Computed values

* SrNi₂F₆(112̄0) slab in P3̄1m, No. 162, 5.2-Å-thick slab: HSE06 hybrid DFT valence band maximum below the vacuum level 8.4 eV
* Zn₃CdHgSeTe₄ in Pm, No. 6: Stillinger-Weber (force field) polycrystalline transverse sound velocity 1.825 km/s, Debye temperature from elastic wave velocities 197.8 K
* Zr₄Te₅S₃ in Cm, No. 8: r²SCAN+D3(BJ) average DOS within approximately ±0.4 eV of the Fermi level 0.199 states/eV per atom, enthalpy of mixing ΔH_mix from the P63mc end members ZrTe₂ and ZrS₂ 17.11 meV atom⁻¹
* Sc₅Si₆ in P2/m, No. 10, titanium-on-scandium substitution (TiSc) (site 2 of 3), sublattice concentration 1/20: DFT-LDA average DOS within approximately ±0.4 eV of the Fermi level 0.461 states/eV per atom
* Fe₂Pt₃Ni in P4/mmm, No. 123: HISS average DOS within approximately ±0.2 eV of the Fermi level 0.305 states/eV per atom, degree of spin polarisation around E_F -28.21 %, largest single-site spin moment (m_max) 3.437 μB
* foordite SnNb₂O₆: DFT (PBEsol) volume 13 Å^3/atom; vs experiment: volume = 12.87 Å³/atom (diffraction)
* WCo₄Al in P3̄m1, No. 164: DFT (PBEsol) incompressibility 258 GPa
* RbClF in I4/mmm, No. 139, neutral fluorine interstitial (Fᵢ), 30-atom simulation cell: SOGGA net magnetic moment of the simulation cell (spin only) 0.999 μB, largest single-site spin moment (m_max) 0.394 μB
* AgCu4Zn5 in P4/mmm, (110) surface, 8.1 Å film: DFT (PBEsol) (remark: doubtful) average DOS within approximately ±0.2 eV of the Fermi level 0.267 states/eV per atom
* Cr₂₃C₆ in Fm3̄m, No. 225, tungsten-on-chromium substitution (WCr) (12-fold site), sublattice concentration 1/23: r²SCAN+rVV10 substitutional energy 0.8 eV
* CaY₂In₉ in P4/mmm, No. 123, magnesium-on-indium substitution (MgIn) (site 1 of 4), sublattice concentration 1/18: HSE06 hybrid DFT substitutional energy 0.0 eV
* La₂TiN₂Te₂ in I4/mmm, No. 139: DFT (PBEsol) average DOS within approximately ±0.4 eV of the Fermi level 0.147 states/eV per atom
* RhB in P6₃/mmc, No. 194, neutral rhodium vacancy (VRh), 32-atom host supercell, B-rich regime: r2SCAN meta-GGA E_form 2.1 eV
* Fe₄Al₃ in I4/mmm, No. 139: r2SCAN meta-GGA average DOS within approximately ±0.2 eV of the Fermi level 0.454 states/eV per atom, degree of spin polarisation around E_F -22.11 %, largest single-site spin moment (m_max) 2.654 μB
* MgCu₅(1 0 0) slab in C2/m, No. 12, 15.5-Å-thick slab: SG4 WF 4.3 eV
* LaPd₄Sn₆, thin (001)-oriented layer, film thickness ~10 Å, plane indexed on the ordered lattice: HSE06 hybrid DFT (remark: doubtful) average DOS within approximately ±0.2 eV of the Fermi level 0.282 states/eV per atom
* TiPt₂Se₃Te₃ in P3m1, No. 156, phosphorus-on-tellurium substitution (PTe) (site 1 of 3), sublattice concentration 1/12: PBEsol+DMFT maximum dynamically screened moment of a d shell in the paramagnetic state 0.451 μB, largest instantaneous d-shell magnetic moment 1.503 μB
* ilmenite-type ZnSiO3 in R-3, Co substituting for Zn, 1 in 8: r2SCAN meta-GGA calculated largest gap near E_F 1.938 eV, calculated gap between the highest occupied and lowest unoccupied levels 1.938 eV
* Y₂Ni₄GeSb₃ in P4̄m2, No. 115, arsenic-on-antimony substitution (AsSb) (4-fold site), sublattice concentration 1/12: r2SCAN meta-GGA a-axis lattice constant 4.270 Å, lattice constant c 9.894 Å, average distance from the impurity site to the 4 nearest atoms 2.329 Å, volume change per atom -1.109 %
* SrHfO₃ in R3̄c, No. 167, neutral hafnium antisite on the strontium site (HfSr), 40-atom cell, chemical potentials of the pure elements: HSE06 hybrid DFT (remark: doubtful: it includes the strain energy of another functional's geometry) E_form 4.7 eV
* Ti₃Ta₂C₄ in C2/m, No. 12: SCAN+rVV10 average DOS within approximately ±0.2 eV of the Fermi level 0.299 states/eV per atom
* Hf₃Si₂ in P4/mbm, No. 127, palladium-on-silicon substitution (PdSi), 12.5% Pd doping: LDA (VWN) average DOS within approximately ±0.4 eV of the Fermi level 0.762 states/eV per atom
* Sn2HgS3 in I4/mmm, (100) surface, 7.9 Å film: HSE03+SOC (remark: doubtful: this k-mesh is coarse for a metal) EA 3.4 eV
* HfFe₄Pt in F4̄3m, No. 216, vanadium-on-hafnium substitution, sublattice concentration 1/4: rMS-RPBEl (remark: doubtful) average DOS within approximately ±0.4 eV of the Fermi level 0.826 states/eV per atom, degree of spin polarisation around E_F -27.67 %, net magnetic moment of the simulation cell (spin only) 31.73 μB, largest single-site spin moment (m_max) 2.181 μB